Calculated properties

Calculations on Cd$_2$ZnAlSi$_2$As$_5$S in P1, triclinic with r2SCAN yield a volume of 23 A^3/atom.
With r2SCAN+U, we obtain for MgMn$_2$F$_6$ in R3, rhombohedral a volume of 13 A^3/atom.
With r2SCAN, we obtain for Hf$_2$Co$_3$InSn in R3m, rhombohedral a volume of 17 A^3/atom.
Calculations on Ti$_3$Nb$_4$WC$_8$ in I4/mmm, tetragonal with r2SCAN yield a volume of 11 A^3/atom.
With r2SCAN+rVV10, we obtain for CsSbTe$_4$ in P2$_1$/m, monoclinic a volume of 37 A^3/atom.
With vdW-DF3-opt2, we obtain for LiNd$_2$Te$_8$Se$_2$ in P-4m2, tetragonal a volume of 29 A^3/atom.
As measured, LiO2 (Pnnm) has a volume of 9.61 Å³/atom (diffraction). With r2SCAN, we obtain for marcasite lithium superoxide in Pnnm, orthorhombic a volume of 9 A^3/atom.
Calculations on Lu$_2$IBr$_5$ in R3m, rhombohedral with r2SCAN yield a volume of 50 A^3/atom.
Calculations on Sr$_4$LaBiTe$_4$ in I4/m, tetragonal with r2SCAN yield a volume of 38 A^3/atom.
Calculations on Be$_2$GeS$_4$ in Pmn2$_1$, orthorhombic with r2SCAN yield a volume of 18 A^3/atom.
Calculations on GeMoO$_4$ in Cmmm, orthorhombic with r2SCAN yield a volume of 10 A^3/atom.
Calculations on KBa$_2$Nb$_4$O$_{12}$ in I4/mmm, tetragonal with r2SCAN yield a volume of 14 A^3/atom.
In experiments on TaCo3 (Pm-3m), the volume is 12.36 Å³/atom (diffraction). Calculations on TaCo$_3$ in P6$_3$/mmc, hexagonal with r2SCAN yield a volume of 12 A^3/atom.
Calculations on Sr$_4$Bi$_3$SbO$_{12}$ in P-1, triclinic with r2SCAN yield a volume of 15 A^3/atom.
Calculations on LiAlSnS$_4$ in I-4, tetragonal with r2SCAN+rVV10 yield a volume of 23 A^3/atom.
Experiment gives Nb2Se (C2/m) a volume of 18.51 Å³/atom (diffraction). With r2SCAN, we obtain for Nb$_2$Se in P4/nmm, tetragonal a volume of 20 A^3/atom.
Calculations on Rb$_6$In$_3$As$_5$ in Cmce, orthorhombic with r2SCAN+rVV10 yield a volume of 34 A^3/atom.
With r2SCAN+rVV10, we obtain for InNbO3 in R-3 a volume of 17 A^3/atom.
Calculations on Sc$_4$O$_3$N in I4/mmm, tetragonal (NSP calculation) with r2SCAN yield a volume of 11 A^3/atom.
Calculations on K$_2$MnV$_2$O$_7$ in P-42$_1$m, tetragonal with r2SCAN+rVV10 yield a volume of 17 A^3/atom.
With r2SCAN, we obtain for Ca$_2$Ge$_3$O$_8$ in C2/m, monoclinic a volume of 12 A^3/atom.
With PBEsol, we obtain for NaLa3RuO6 in R-3c a volume of 13 A^3/atom.
Calculations on PmPd$_2$Pb in Fm-3m, cubic with r2SCAN yield a volume of 21 A^3/atom.
With r2SCAN+rVV10, we obtain for BaPtH3 in C2/c a volume of 15 A^3/atom.